A (112)-oriented surface of BaAg6Ge2 (space group P4/mmm) was studied in r²SCAN+rVV10, where its workfunction equals 3.97 eV.
Within r2SCAN, scheelite-type CaWO4 is found to have a volume per atom of 13.0 A^3/atom. Measurements on it find a volume of 13.03 Å³/atom (diffraction).
Within r²SCAN+rVV10, Ca2TeSe (space group R3m) is found to have a κph,a (300 K, r2SCAN BTE) of 2.77 W/m-K, a b-axis lattice thermal conductivity at 300 K from the Boltzmann transport equation with r2SCAN of 2.77 W/m-K, a lattice thermal conductivity along the c axis at 300 K (BTE, r2SCAN) of 1.66 W/m-K, a Λ at κ_cum/κL = 0.5 (r2SCAN phonon BTE, 300 K) of 12.4 nm, a κL (avg., isotopically pure, 300 K, r2SCAN-BTE) of 2.43 W/m-K and a four-phonon scattering fraction for heat-carrying modes at 300 K from the Boltzmann transport equation with r2SCAN of 13.7 %.
Within r2SCAN, a (010)-oriented surface of Co7Ge (space group Pmm2) is found to have an E_surf of 1.94 J/m².
Within Boltzmann equation in the hybrid HSE06, Mn5O8 (space group C2/m) (temperature: 780) is found to have a HSE06-BTE average phonon linewidth normalized by frequency at 780 K of 3.30 % and a relative coherence contribution to the lattice thermal conductivity at 780 K (BTE, HSE06) of 13.26 %.
La2NiP (space group Cmcm) was studied in r2SCAN, where its formation enthalpy equals -1.00 eV atom⁻¹.
tetragonal Pt2Si was studied in PBEsol, where its frequency increase Δω of the highest Raman mode on a linear contraction of 1% equals 10.4 cm^-1.
Bi2Sn3Te6 (space group R-3m) was studied in r²SCAN+U, where its formation enthalpy equals -0.27 eV atom⁻¹.
Within GW (G₀W₀@r²SCAN), In2HfS3 (space group P2_1/m) (start: r²SCAN) is found to have a calculated energy band gap of 0.71 eV.
Within r2SCAN, a (131)-oriented surface of Li2PdO3 (space group C2/m) is found to have an E_surf of 1.30 J/m².
Within r²SCAN+rVV10, MgZn4S5 (space group I-4) is found to have a bulk elastic modulus of 77 GPa.
Within HSE06, Nd2GeO5 (space group P21/c) (remark: 4f levels left out) is found to have a calculated energy band gap of 5.69 eV.
LiN (space group Immm) was studied in MS2, where its volume per atom equals 8.9 A^3/atom.
Ga3AlO6 (space group P-1) was studied in Boltzmann equation in r²SCAN, where its relative coherence contribution to the lattice thermal conductivity at 300 K (BTE, r2SCAN) equals 3.00 %, its r2SCAN Boltzmann-transport lattice thermal conductivity anisotropy (highest/lowest direction) at 300 K equals 1.32, its lowest directional κL at 300 K (r2SCAN, phonon BTE) equals 13.25 W/m-K, its mean relative phonon linewidth at 300 K (BTE, r2SCAN) equals 1.10 % and its r²SCAN-calculated mean κph at 300 K equals 15.73 W/m-K.
BiSc3Te2 (space group Cmcm) (spin-orbit: if heavy) was studied in the bands' velocities (r²SCAN, with PBEsol's spin-orbit correction), where its r2SCAN plasma frequency equals 3.02 eV.
Within the Bethe-Salpeter equation (on r²SCAN's bands, from G0W0's gap), NdBrF2 (space group P2_1/m) (gap: G0W0) (remark: 4f levels left out) is found to have a calculated first bright exciton energy (based on the G0W0 gap) of 6.92 eV.
Within r2SCAN, a (100)-oriented surface of ZrVF6 (space group Fm-3m) is found to have an E_surf of 0.47 J/m².
KAgSe (space group P4/nmm) was studied in r²SCAN+rVV10, where its bulk elastic modulus equals 34 GPa.
Within Boltzmann equation in r²SCAN, Al2CS (space group I-42d) is found to have a relative coherence contribution to the lattice thermal conductivity at 300 K (BTE, r2SCAN) of 0.40 %, a r2SCAN Boltzmann-transport lattice thermal conductivity anisotropy (highest/lowest direction) at 300 K of 1.12, a lowest directional κL at 300 K (r2SCAN, phonon BTE) of 62.20 W/m-K, a mean relative phonon linewidth at 300 K (BTE, r2SCAN) of 0.29 % and a r²SCAN-calculated mean κph at 300 K of 64.6 W/m-K.
Within HSE06, on the structure from r²SCAN+U, of the electrons alone, at long wavelengths, CaPrCrO4 (space group Cmc21) is found to have a birefringence δ of 0.031 and a refr. index of 2.084.
hexagonal Li2O2 was studied in r2SCAN, where its formation enthalpy equals -1.53 eV atom⁻¹. Measurements on it find a formation enthalpy of -151.9 kcal/mol (298 K).
A (110)-oriented surface of stishovite (SiO2) (space group P4_2/mnm) was studied in r2SCAN, where its E_surf equals 1.43 J/m². In the lab, SiO2 (phase not stated) shows a mean surface energy of 0.307 J/m² (silica).
Within r²SCAN with the gap of HSE06, with independent particles, cubic spinel ZnIn2O4 is found to have a largest principal refractive index at 532 nm of 2.04.
A (113)-oriented surface of ZrMoAl6 (space group P4/mmm) was studied in r2SCAN, where its E_surf equals 1.72 J/m².
Within HSE06, BeZnSn2Sb4 (space group I-4) is found to have a calculated energy band gap of 0.70 eV.
RuP (space group P2_1/c) was studied in r2SCAN, where its shear modulus equals 104 GPa and its Young's modulus (Y) equals 269 GPa.
ScAlCO (space group R-3m) (temperature: 300) was studied in r2SCAN, where its maximum directional lattice thermal conductivity at 300 K from the Boltzmann transport equation with r2SCAN equals 17.30 W/m-K, its κL (avg., isotopically pure, 300 K, r2SCAN-BTE) equals 17.14 W/m-K, its four-phonon scattering fraction for heat-carrying modes at 300 K from the Boltzmann transport equation with r2SCAN equals 5.5 %, its Λ at κ_cum/κL = 0.5 (r2SCAN phonon BTE, 300 K) equals 70.2 nm, its κph,a (300 K, r2SCAN BTE) equals 17.30 W/m-K and its b-axis lattice thermal conductivity at 300 K from the Boltzmann transport equation with r2SCAN equals 17.30 W/m-K.
Within Boltzmann equation in r²SCAN, Li4Ta3NbO12 (space group R3) is found to have a relative coherence contribution to the lattice thermal conductivity at 300 K (BTE, r2SCAN) of 13.00 %, a r2SCAN Boltzmann-transport lattice thermal conductivity anisotropy (highest/lowest direction) at 300 K of 1.21, a lowest directional κL at 300 K (r2SCAN, phonon BTE) of 4.28 W/m-K, a mean relative phonon linewidth at 300 K (BTE, r2SCAN) of 2.70 % and a r²SCAN-calculated mean κph at 300 K of 4.59 W/m-K.
Ti2Cr2C3 (space group R-3m) (treated as non-magnetic) was studied in r2SCAN, where its calculated energy band gap equals 0.00 eV.
CaSn4Te5 (space group R-3m) was studied in r²SCAN+rVV10 with independent particles and HSE06's gap, where absorption reaches 1 per μm, where its absorption onset (α = 1 μm⁻¹) equals 0.76 eV.
Within AMSET without the carriers' screening of phonons (r²SCAN's bands fitted to HSE06's, with spin-orbit coupling), Ba3ThTe7 (space group Imm2) is found to have an n-type carrier mobility at 300 K computed with AMSET of 67 cm²/(V s), an AMSET power factor at 300 K and optimal electron doping of 9.4 μW/(cm K²), a S (AMSET, ne = 10¹⁹ cm⁻³, T = 300 K) of -284 μV/K, a zT_max (n-type, 300 K, assumed κ_lat) of 0.25, an AMSET-calculated n-type mobility at 300 K along the axis with the second-highest mobility of 17 cm²/(V s) and an electron POP scattering rate at 300 K (undoped crystal) of 90.1 per ps.
Ni3GeS (space group Pnma) was studied in r²SCAN+rVV10, where its formation enthalpy equals -0.20 eV atom⁻¹.